| Crystal | Symmetry | System | Method | Volume per atom [Å³/atom] | experiment |
|---|---|---|---|---|---|
| hexagonal Sc2Ni12P7 | P-6 | - | PBE | 11.9 | volume = 12.20 Å³/atom (295 K, diffraction) |
| trigonal Hf2ZrSe6 | P-3m1 | under biaxial strain of +0.8% in the (0001) plane | PBE+D3(BJ) | 24.6 | - |
| zinc-blende ZnS | F-43m | - | r2SCAN+D3(BJ) | 19.2 | volume = 19.78 Å³/atom (diffraction) |
| trigonal MnFeNi | P3m1 | under uniaxial strain of -1.5% in the [0001] direction | PET-OMat-S (machine-learned potential) | 10.6 | - |